Q: What does r2SCAN meta-GGA give for rock-salt sodium fluoride (at p = 9 GPa)?
A: The mean atomic volume is 10.7 A^3/atom.
In experiments on NaF (Fm-3m) at ambient pressure, the volume is 12.44 Å³/atom (303 K, diffraction).

Q: What does PBE+D3(BJ) give for ReTaS2Se2 (space group P-6m2)?
A: The mean atomic volume is 18.7 A^3/atom.

Q: What does SevenNet-l3i5 (machine-learned potential) give for rorisite (CaFCl) (space group P4/nmm)?
A: The mean atomic volume is 17.8 A^3/atom.
Experimentally, it has a volume of 17.23 Å³/atom (diffraction).

Q: What does PET-OMat-S (machine-learned potential) give for ordered W0.5Mo0.5Si2 (space group C2/m) (uniaxial strain ε = -2% along [100])?
A: The mean atomic volume is 13.5 A^3/atom.